Simulation summary

Crystal  Space group  System  Theory  Result  experimental value
Mn3PdN  P-4m2  -  DFT-PBE  magnetic moment per atom 0.0 μB/atom  -
Ti4CoNiCu2  P4mm  -  DFT (LDA)  magnetic moment per atom 0.1 μB/atom  -
TaNb2C3  Immm  -2.25% uniaxial strain along [001]  PW91  density of electronic states g(E) within roughly 0.2 eV on either side of the Fermi level 0.340 states/eV per atom  -
CoFe  Pm-3m  -  WC  cell volume per atom 11 Å^3/atom  volume 11.66 Å³/atom (diffraction)